First-principles data

| formula | symmetry | case | observed | functional | result |
|---|---|---|---|---|---|
| (010)-oriented ordered Mg0.5Zn0.5O surface | No. 26 | 5.6 Å slab | - | HSE06@PBE | CBM depth below vacuum 3.1 eV |
| KMgSb | No. 129 | - | volume 31.65 Å³/atom (diffraction) | LDA | V/N 30 Å³/atom |
| RuNiSi2 | - | (110) film, about 8 Å thick, with vanadium in place of the outermost ruthenium | - | PBE | density of states N(E) averaged over approximately E_F ± 0.2 eV 0.446 states/eV per atom; spin polarization ratio near the Fermi energy 3.77 %; maximum site-projected spin moment 1.823 μB |
| Ca2ZnCoSi4O12 | No. 5 | - | - | PBE+U | maximum site-projected spin moment 2.704 μB |